Computed values

AgBiSCl2 [Cmcm]
functional: PBE
energy of formation: -0.63 eV per atom

CoNiFe14N4 [I4/mmm]
functional: r2SCAN
remark: doubtful: it includes the strain energy of another functional's geometry
energy of formation: -0.05 eV per atom

LaYCl6 [P-6]
functional: vdW-DF-cx
energy of formation: -2.61 eV per atom

Li2TaNbO6 [C2]
functional: PBE
remark: doubtful: it includes the strain energy of another functional's geometry
energy of formation: -2.60 eV per atom

B1 PbS
functional: PET-OMAD-S (machine-learned potential)
energy of formation: -0.55 eV per atom
experiment: formation enthalpy -100.4 kJ/mol (298 K)

HfTiO4 [P21/m]
functional: PBE
energy of formation: -3.23 eV per atom
experiment: HfTiO4 (orthorhombic alpha-PbO2 type, disordered, Pbcn): formation enthalpy -2034 kJ/mol (powder, 298 K, oxide-melt solution calorimetry with tabulated oxide enthalpies)

Ga2AlP2As [Cm]
functional: LDA
remark: doubtful: it includes the strain energy of another functional's geometry
energy of formation: -0.45 eV per atom

Ti4Co3IrSb4 [P-43m]
functional: PBEsol
energy of formation: -0.73 eV per atom